DFT results

* low cristobalite (silica): Tersoff (force field) volume per atom 15 Å^3/atom; vs observed: volume = 14.40 Å³/atom (338 K, diffraction)
* W₃Hg [Pm3̄n]: rMS-RPBEl volume per atom 16 Å^3/atom
* palladium silicide [I4/mmm]: MACE-MPA-0 (machine-learned potential) (remark: doubtful) volume per atom 16 Å^3/atom; vs observed: Pd2Si (P-62m): volume = 13.94 Å³/atom (diffraction)
* GeSi5C2 [Pmm2]: DFT-PBEsol volume per atom 15 Å^3/atom
* ruthenium dinitride [Pnnm]: PET-OMAD-S (machine-learned potential) volume per atom 9 Å^3/atom
* AuAsO₂ [P2₁/m]: SevenNet-l3i5 (machine-learned potential) (remark: doubtful: it relaxed to a cell whose proportions differ from the given one's by over 8%) volume per atom 16 Å^3/atom
* ordered Ba₅In₀.₅Ga₀.₅ [I4/mmm]: DFT-PBEsol volume per atom 50 Å^3/atom
* BeZn₃S₂Se₂ [Cmm2], -0.5% (001) biaxial strain: PET-OMat-S (machine-learned potential) volume per atom 20 Å^3/atom
* ordered In₀.₂₅Ga₀.₅Al₀.₂₅As [P3m1]: r²SCAN+D3(BJ) volume per atom 24 Å^3/atom
* ordered In₀.₂₅Ga₀.₇₅P₀.₇₅Sb₀.₂₅ [Pm]: DFT-PBEsol volume per atom 23 Å^3/atom
* TiVWCo [Imm2]: DFT-HSE06 volume per atom 14 Å^3/atom
* La₄Lu [R3̄m], P = 2 GPa: PET-MAD-S 1.6 (machine-learned potential) volume per atom 33 Å^3/atom
* BaSrCa₂P₂O [I4mm], +1% [001] uniaxial strain: DFT (LDA) volume per atom 23 Å^3/atom
* tricobalt nitride [P6₃22]: DFT-r2SCAN (remark: doubtful) volume per atom 10 Å^3/atom
* ordered In₀.₂Al₀.₈Sb₀.₂As₀.₈ [R3m]: MS2 volume per atom 25 Å^3/atom
* CoGa [R3̄m]: PET-OMAD-S (machine-learned potential) volume per atom 11 Å^3/atom; vs observed: CoGa (Pm-3m): volume = 11.98 Å³/atom (diffraction)
* B2 ruthenium aluminide, +0.75% (110) biaxial strain: vdW-DF3-opt2 volume per atom 13 Å^3/atom; vs observed: unstrained RuAl (Pm-3m): volume = 13.39 Å³/atom (diffraction)
* Heusler NbRu2Ga [Fm-3m]: r²SCAN+SOC volume per atom 15 Å^3/atom
* ordered Rb₂S₀.₅Se₀.₅ [P4/mmm], +0.5% (001) biaxial strain: DFT-HSE06 volume per atom 42 Å^3/atom
* Ti₄AgSiN₂ [P6̄m2]: DFT-HSE06 volume per atom 13 Å^3/atom
* Al₃Ga₂P₃Se₃ [Pmm2]: MACE-MPA-0 (machine-learned potential) volume per atom 23 Å^3/atom
* CaSn₂Te₃ [P3̄m1]: DFT-r2SCAN volume per atom 33 Å^3/atom
* V₂Mn [I4/mmm], -1.5% (110) biaxial strain: DFT-r2SCAN volume per atom 12 Å^3/atom
* Li₃TaTe₄ [P4̄3m]: PET-OMat-S (machine-learned potential) volume per atom 37 Å^3/atom